Calculated properties

## Hf3NbN4 (R-3m), -3% biaxial strain in the (0001) plane
RPBE results
volume: 11 Å³/atom

## LiPbV2F9 (C2/c)
PBE+U results
volume: 14 Å³/atom

## Bi$_2$IO$_4$Pr (No. 123), -1% [100] uniaxial strain
SevenNet-l3i5 (machine-learned potential) results
volume: 20 Å³/atom
measured: unstrained Bi2IO4Pr (P4/mmm): volume = 18.94 Å³/atom (diffraction)

## sodium bismuth tetrafluoride (No. 166)
GGA-PBE results
volume: 16 Å³/atom

## ordered Si$_{0.5}$Ge$_{0.5}$ (No. 51), -1% biaxial strain parallel to (100)
GGA-PBE results
volume: 22 Å³/atom

## Al$_5$GaN$_6$ (No. 155)
MACE-MPA-0+D3(BJ) (machine-learned potential) results
volume: 10 Å³/atom

## tetragonal BaTiO3 (P4mm), at 2 GPa
rigid-ion Morse (force field) results
remark: doubtful
volume: 13 Å³/atom
measured: BaTiO3 (P4mm) at ambient pressure: volume = 12.85 Å³/atom (diffraction)

## Hf2TiGeO8 (P2), -0.75% uniaxial strain along [001]
PET-MAD-S 1.6 (machine-learned potential) results
volume: 12 Å³/atom